Computed values

PET-MAD-S 1.6 (machine-learned potential) run on SnSi11 [Cm], neutral Si vacancy (site 11 of 11), 36-atom cell, Si-rich finished: formation energy E_f = 1.50 eV
RPBE run on rock salt HfN(001), thickness t = 20.4 Å finished: electron work function = 2.15 eV [lab value: HfN (Fm-3m): work function 3.7 eV]
DFT (PBE) run on tetragonal Zr2Fe(101) [I4/mcm, tetragonal], thickness t = 10.4 Å finished: electron work function = 3.73 eV
r²SCAN+D3(BJ) run on o-SiP2 [Pbam, orthorhombic], 2D form, 1-layer slab finished: calculated min. direct gap = 1.734 eV [lab value: bulk SiP2 (Pbam): optical gap 1.89 eV (300 K, optical absorption)]